Computed values

Bi₂SrO₆ (No. 162)
functional: HSE06, on the structure from r²SCAN
electronic permittivity in HSE06: 3.84

Os₂TaTm (No. 123)
functional: r²SCAN
formation energy: -0.5 eV per atom

calcite-type FeBO3 (R-3c)
functional: HSE06
largest atomic moment: 4.10 μB
magnetisation: 0.00 T
lead of parallel spins over the best other order: -101 meV per magnetic atom
experiment: ordered moment 4.7 μB (for Fe, 77 K), saturation magnetisation 0.0115 T (300 K)

β-tantalum heminitride
functional: r²SCAN+rVV10
shear modulus: 165 GPa
Young's modulus: 421 GPa
experiment: Ta2N (P63/mmc): Young's modulus 400 GPa (film, vacuum annealed at 600 C, on sapphire, nanoindentation)

Ti(SeO3)2 (P21/c)
functional: r²SCAN
formation energy: -1.6 eV per atom

In₂ZnGeP₄ (No. 121)
functional: r²SCAN+rVV10
density: 4.53 g/cm³
energy above competing phases: 30 meV/atom
cohesive energy: 3.44 eV/atom

Cs2Li3GaO4 (Ibam)
functional: HSE06
magnetic moment: 0.0 μB per atom

ZrHg₃S₂Cl₆ (No. 14)
functional: HSE06
calculated band gap: 3.9 eV

InSbS₂ (No. 166)
functional: r²SCAN+rVV10
formation energy: -0.4 eV per atom

ordered Hg₀.₈Zn₀.₂Se (No. 160)
functional: r²SCAN
density: 7.46 g/cm³
energy above competing phases: 25 meV/atom
cohesive energy: 1.95 eV/atom
states at Fermi level: 0.00 per eV per atom

CaAl₂O₄ (calcium monoaluminate) (No. 11)
functional: B3LYP
calculated least direct gap: 7.16 eV
density: 3.57 g/cm³
energy above competing phases: 75 meV/atom
experiment: CaAl2O4 (monoclinic, P21/c): density 2.98 g/cm³ (298 K)

SrPb₂B₂O₆ (No. 147)
functional: r²SCAN+rVV10
volume: 17 Å³ per atom

Rb₂GeS₃ (No. 12)
functional: a photodiode's simulation (drift-diffusion, with HSE06's gap and AMSET on r²SCAN's bands)
photodiode bandwidth: 0.12 GHz
bandwidth-efficiency product: 0.00 GHz
saturation current density: 22.3 A/cm²
quantum efficiency at 355 nm: 0.00 %

AlNaTe₂ (No. 140), (110) slab
functional: r²SCAN+rVV10
ionization energy: 4.1 eV

corundum-type In2O3 (R-3c)
functional: r²SCAN+rVV10
magnetic moment: 0.0 μB per atom

InF₃ (indium(III) fluoride) (No. 167)
functional: HSE06
calculated band gap: 6.5 eV
experiment: band gap 8.2 eV

TiMnLiO₄ (No. 15), (001) slab
functional: r²SCAN
surface energy: 0.8 J/m²

zinc aluminate spinel (No. 227)
functional: HSE06
calculated least direct gap: 5.99 eV

In₂Bi₄S₉ (No. 165), temperature: 300, mass of: S, mass: 79.0
functional: Boltzmann equation in r²SCAN+rVV10, with S's mass set to 79
mean lattice thermal conductivity at 300 K by the Boltzmann equation in r2SCAN, with one element's mass changed: 1.02 W/(m K)
lattice thermal conductivity in its best direction at 300 K by the Boltzmann equation in r2SCAN, with one element's mass changed: 1.09 W/(m K)
lattice thermal conductivity in its worst direction at 300 K by the Boltzmann equation in r2SCAN, with one element's mass changed: 0.98 W/(m K)
ratio of the best direction's lattice thermal conductivity to the worst's at 300 K by the Boltzmann equation in r2SCAN, with one element's mass changed: 1.11
mean lattice thermal conductivity with one isotope of each element at 300 K by the Boltzmann equation in r2SCAN, with one element's mass changed: 1.02 W/(m K)
mean width of the phonons, as a share of their frequency, at 300 K by the Boltzmann equation in r2SCAN, with one element's mass changed: 5.47 %

Y3Sc2Ga3O12 (Ia-3d), (110) surface
functional: r²SCAN
surface energy: 1.9 J/m²

HfY₂O₅ (No. 63)
functional: HSE06
lattice thermal conductivity along a at 300 K by the Boltzmann equation in HSE06: 11.96 W/(m K)
lattice thermal conductivity along b at 300 K by the Boltzmann equation in HSE06: 8.10 W/(m K)
lattice thermal conductivity along c at 300 K by the Boltzmann equation in HSE06: 12.79 W/(m K)
free path beyond which half of the heat is carried at 300 K by the Boltzmann equation in HSE06: 61.9 nm
mean lattice thermal conductivity with one isotope of each element at 300 K by the Boltzmann equation in HSE06: 10.97 W/(m K)
share of the heat-carrying phonons' scattering that is by four-phonon collisions at 300 K by the Boltzmann equation in HSE06: 4.8 %

chalcopyrite magnesium silicon arsenide
functional: r²SCAN+rVV10
calculated least direct gap: 1.45 eV
experiment: band gap 1.83 eV

AgZn2InTe4 (I-42m)
functional: HSE06
calculated least direct gap: 1.47 eV

Nb₃HfC₄ (No. 65)
functional: r²SCAN, from the optical spectrum
plasma energy of the free electrons: 5.93 eV